DFT results

| Crystal | Symmetry | System | Functional | Theoretical bandgap [eV] | expt. |
|---|---|---|---|---|---|
| BaCu2S2 | P-3m1, no. 164 | - | DD-r2SCANH with spin-orbit coupling | 1.81 | BaCu2S2 (α, Pnma): band gap 2.3 eV |
| Cd2BeTe3 | C2, no. 5 | - | r2SCAN+rVV10 | 1.88 | - |
| ZnGaTe2I | C2221 | - | HSE | 1.89 | - |
| ScIn3S6 | R3 | - | r2SCAN+rVV10 | 1.90 | - |
| YVO4 | I41/amd | - | an optimally tuned hybrid with spin-orbit coupling | 5.17 | band gap 3.8 eV (zircon, single crystal, optical absorption and reflectance) |
| CdAl2GeP4 | I-4, no. 82 | - | HSE | 1.77 | - |
| YCuTe2 | R-3m, no. 166 | - | HSE | 1.10 | YCuTe2 (low-temperature trigonal, P-3m1): band gap 0.6 eV (ceramic) |
| LaCr3Sn | P21/m, no. 11 | - | r²SCAN | 0.00 | - |
| cubic perovskite SrTiO3 | - | - | HSE | 3.34 | band gap 3.25 eV (perovskite, indirect) |
| Cs4Li2Cu5AlF24 | P2/m, no. 10 | - | r2SCAN+U | 1.52 | - |
| Ge3WN6 | P-1 | no spin | r²SCAN | 1.05 | - |
| Na3CdOF3 | P4/mmm | - | HSE | 2.13 | - |
| Li2CuVO4 | Pc, no. 7 | - | r2SCAN+U | 1.45 | - |
| ScSbS3 | Pnma, no. 62 | - | HSE06+D3 | 1.94 | - |
| In2Se3 | R3m | - | r2SCANh | 1.49 | band gap 1.42 eV (alpha, 3R rhombohedral, single crystal, UV-vis absorption) |
| Mn2In2O7 | Fd-3m | - | r²SCAN | 1.35 | - |
| V2O5 | Cc, no. 9 | - | HSE | 2.97 | V2O5 (orthorhombic layered (Pmmn)): optical gap 2.3 eV (single crystal, 300 K, transmission EELS) |
| MgBeZrSiN4 | Pc, no. 7 | - | HSE | 4.16 | - |
| Ag2GaBO4 | P1, no. 1 | - | r²SCAN | 1.34 | - |
| K5Ti6Te12 | P1, no. 1 | - | r2SCAN+rVV10 | 0.11 | - |
| AgAsTeO6 | P-31c, no. 163 | - | r²SCAN | 0.88 | - |
| NaFeSiBO6 | P21 | - | HSE | 1.32 | - |
| La2GaP | Cmcm, no. 63 | - | r²SCAN | 0.00 | - |
| Si9CO20 | I-4 | - | PBE0 | 8.53 | - |
| MoBO3 | R-3c, no. 167 | - | HSE | 3.11 | - |
| CuMgMnPtSe4 | P-4m2, no. 115 | - | r2SCAN+rVV10 | 0.00 | - |
| AuF4 | Fdd2, no. 43 | - | HSE06+D3 | 2.01 | - |
| Zn2ZrS4 | P4122, no. 91 | - | r2SCAN+rVV10 | 0.96 | - |
| SrI2 | Pbca, no. 61 | - | HSE | 4.94 | - |
| La2PdSiO6 | P2/m | - | r²SCAN | 1.53 | - |
| CdTh3Pa2Te4 | P4/mmm | - | HSE | 0.00 | - |
| Al2GeSiTe6 | P31m, no. 157 | - | r2SCAN+rVV10 | 1.42 | - |